First-principles data

1. InGaTe2 (indium gallium telluride) (I4/mcm): GGA-PBEsol volume 28.5 Å3/atom
2. FeCuSi (iron copper silicide) (Cmcm), under 4 GPa pressure: HISS electronic DOS in a window of about ±0.4 eV centered on the Fermi energy 0.188 states/eV per atom, maximum spin magnetic moment on a single atom 2.663 Bohr magnetons
3. TaNb2SiGe (Pmc2_1): r²SCAN ΔHf -0.58 eV/atom
4. ScNbN2 (scandium niobium nitride) (P-3m1): GGA-PBEsol electronic DOS in a window of about ±0.4 eV centered on the Fermi energy 0.196 states/eV per atom, ΔE vs. P63/mmc order 178.3 meV/atom
5. In2AlTeSe2 (Cm), ε_biax = -3% in the (001) plane: HSE06+D3 largest In–ligand distance in the first coordination shell 2.784 angstrom, strain component in the direction normal to (001) 1.961 %
6. La2Mo2C3 (C2/m): SevenNet-l3i5 (machine-learned potential) ΔHf -0.27 eV/atom
7. Y3Cu3SeS5 (P31m): HSE volume 21.1 Å3/atom
8. AgNi2IO6 (R3), ε_biax = -2% in the (0001) plane: HISS (remark: not the ground state) volume 11.2 Å3/atom
9. orthorhombic germanium monosulfide (Pnma), +5.4% shear deformation between [100] and [010]: PBEsol0 theoretical lowest direct band-gap energy E_dir 2.365 eV [measured: unstrained GeS (Pnma): smallest direct gap = 1.6 eV (single crystal, room-temperature absorption)]
10. H2Ca2O3 (P-3m1), +1.6% uniaxial strain along [11-20]: HLE17 (remark: doubtful) hole conductivity effective mass (directional harmonic mean) 2.055 m_e
11. Hf2Cr2AlC3 (hafnium chromium aluminum carbide) (P6_3/mmc): MACE-MPA-0 (machine-learned potential) elastic stiffness c44 147.6 GPa, Poisson's ratio from the Hill-averaged bulk and shear moduli 0.221, polycrystalline longitudinal elastic wave velocity vl 6.173 km s⁻¹, isotropic aggregate VS 3.693 km s⁻¹, θD^el 532.2 K
12. Sb3AuO6 (P2/m): r²SCAN effective mass of electrons 0.90 m_e
13. CsMg3CdP3 (cesium magnesium cadmium phosphide) (Pmm2): PET-OMat-S (machine-learned potential) ΔHf -0.56 eV/atom
14. Sc3Ni2Ag (P4/mmm): PBEsol+DMFT theoretical electronic band gap 0.00 eV
15. intermetallic AgAuNiSn (P3m1), under 2.5 GPa pressure: r2SCAN-L volume 17.6 Å3/atom
16. fergusonite LaNbO4 (C2/c): HSE unit-cell parameter a 7.407 angstrom, length of lattice vector b 11.57 angstrom, lattice parameter c 5.243 angstrom, density 5.872 g/cm3, nearest-neighbor distance averaged over all atoms 1.961 angstrom, interaxial angle β in the conventional cell 131.9 ° [measured: a = 5.558, b = 11.529, c = 5.201 Å (monoclinic fergusonite, 300 K, I2/a setting, powder XRD, on the paper's own axes), density = 5.906 g/cm³ (monoclinic, powder, X-ray density, XRD unit cell)]
17. thortveitite-type magnesium pyroarsenate, -1% axial strain in the [010] direction: GGA-PBEsol effective mass of electrons 0.40 m_e
18. OsTlBr6 (osmium thallium bromide) (R-3m), in the unit cell of OsTlCl6: HLE17 maximum spin magnetic moment on a single atom 1.832 Bohr magnetons
19. TiRuNi2Si5 (titanium ruthenium nickel silicide) (P3m1): MS2 electronic DOS in a window of about ±0.2 eV centered on the Fermi energy 0.290 states/eV per atom
20. C8H8OS2 (P-1), ε_biax = +1.5% in the (001) plane: r2SCAN+D3(BJ) largest C–ligand distance in the first coordination shell 1.504 angstrom, strain component in the direction normal to (001) -0.552 %
21. 1T-WSe2 (P-3m1): r2SCAN+D3(BJ) electronic DOS in a window of about ±0.2 eV centered on the Fermi energy 0.405 states/eV per atom, ⟨vF⟩ 4.139 10⁵ m/s
22. SiS2 (silicon disulfide) (Pa-3): rev-vdW-DF2 reflectance at 589 nm 42.94 %, refractive index at 589 nm 3.875, k (589 nm) 1.843, refractive index at 193 nm 2.094, k (193 nm) 2.752
23. cubic cesium lead bromide: WC theoretical electronic band gap 1.43 eV
24. LuScSi (lutetium scandium silicide) (I4/mmm), ε_biax = -3% in the (001) plane: CHGNet 0.3.0 (machine-learned potential) energy relative to the unstrained structure 13.68 meV/atom, mean in-plane stress σ∥ (positive = tensile) -3.523 GPa